tetragonal F₆MnPdTl₂ (#139) was studied in r2SCAN+U, where its calculated energy band gap equals 0.73 eV. tetragonal F₉MgPd₂Rb₃ (#123) was studied in r2SCAN, where its cell volume per atom equals 15.1 Å3/atom. cubic AcFeMnO₆Sr (#216) was studied in r2SCAN+U, where its magnetic moment per atom equals 0.80 μB/atom. Na2CaSiO4 (Pc) was studied in r2SCAN, where its magnetic moment per atom equals 0.00 μB/atom. Within r2SCAN+rVV10, cubic Ca₃I₃P (#221) is found to have a crystallographic density D_x of 3.81 g cm⁻³, an energy relative to competing phases of 120 meV per atom and a crystal binding energy relative to isolated atoms of 3.72 eV atom⁻¹. As measured, Li2MnO2 (P-3m1) has a volume of 9.38 Å³/atom (diffraction). 1T-Li₂MnO₂ was studied in r2SCAN+rVV10, where its cell volume per atom equals 9.0 Å3/atom. In experiments on HgO (Pnma), the formation enthalpy is -91 kJ/mol (298 K, Kubaschewski thermochemical tables). Within r2SCAN+rVV10, tetragonal mercury monoxide (#142) is found to have an E_form of -0.32 eV atom⁻¹. Within r2SCAN linear response, CsCl-type MnNi (transition: Curie) is found to have a Curie temperature T_C in the mean-field approximation (linear-response method) of 1154 K, a θ_CW (linear response) of 1154 K, a magnon band width W_mag (linear-response method) of 151 meV and a spin-wave stiffness D from linear response of 382 meV Å². RbCdBr3 (P63/mmc) was studied in HSE06, where its calculated smallest valence-to-conduction band separation at the same k-point equals 3.97 eV. Pt3Au (Pm-3m) was studied in r2SCAN+rVV10, where its crystallographic density D_x equals 20.84 g cm⁻³, its energy relative to competing phases equals 49 meV per atom, its crystal binding energy relative to isolated atoms equals 5.50 eV atom⁻¹ and its density of states at the Fermi energy equals 0.83 per eV per atom. K2CrMnP2 (Pccm) was studied in r2SCAN, where its E_form equals -0.56 eV atom⁻¹. Within HSE06, LiCuTe (P4/nmm) is found to have a calculated smallest valence-to-conduction band separation at the same k-point of 2.20 eV and a crystallographic density D_x of 5.68 g cm⁻³.